orthorhombic SnVW$_{2}$S$_{8}$ (Imm2), ε$_{biax}$ = -0.75% in the (010) plane by HSE12s → largest on-site spin moment 1.643 μ_B
tetragonal Np$_{2}$Te$_{5}$ (P4$_{2}$/nmc), +1.5% strain applied along the [110] axis by mBEEF (remark: doubtful: the k-mesh, or the interpolation on it, may be too coarse) → largest on-site spin moment 3.638 μ_B
trigonal GaFeRbF$_{6}$ (P312), +1.2% shear, axes [0001] and [1$\bar{1}$00] by mTASK → largest on-site spin moment 3.822 μ_B
rhombohedral MnAgS$_{2}$ (R3m), constrained to the AgMnSe$_{2}$ lattice by HSE06 hybrid DFT → largest on-site spin moment 4.211 μ_B
α-MnMoO4-type chromium orthovanadate (C2/m) by LDA+U → largest on-site spin moment 2.749 μ_B; vs measured: CrVO4 (Cmcm): ordered moment 2.1 μB (for Cr, 4.2 K)
O (P42/mnm), at 4.5 GPa by ωB97X → largest on-site spin moment 0.837 μ_B
orthorhombic VAg$_{3}$Se$_{4}$ (Ima2) by HSE06 hybrid DFT → largest on-site spin moment 1.247 μ_B
double perovskite RuLuBa$_{2}$O$_{6}$ by DFT (PBEsol) → largest on-site spin moment 1.830 μ_B; vs measured: ordered moment 2.43 μB (powder, for Ru, 5 K, elastic neutron scattering)
rhombohedral ZnSnEu$_{3}$Te$_{5}$ (R3m), ε$_{biax}$ = +3% in the (0001) plane by DFT (PBEsol) → largest on-site spin moment 6.862 μ_B, strain energy E$_{s}$ 8.795 meV/atom, average of the two in-plane principal stresses (tension taken as positive) 1.488 GPa
rhombohedral CeRbS$_{2}$ (R$\bar{3}$m) by HSE06 hybrid DFT → largest on-site spin moment 0.983 μ_B
trigonal NiMn$_{2}$O$_{8}$ (P$\bar{3}$), UUD spin structure by PBEsol+SOC → largest on-site spin moment 1.130 μ_B, maximum absolute m$_{orb}$ over all atomic sites 0.114 μ_B, energy relative to the FM-initialized state -3.923 meV per Ni atom
cubic AlPtCoTi (F$\bar{4}$3m) by WC → largest on-site spin moment 1.127 μ_B, magnetocrystalline anisotropy energy E$_{MCA}$ (positive favors an easy axis) 0.000 meV/atom, magnetocrystalline anisotropy energy density (positive for an easy axis) 0.000 MJ/m³, orbital moment m$_{orb}$ of the most strongly magnetic element 0.033 μ_B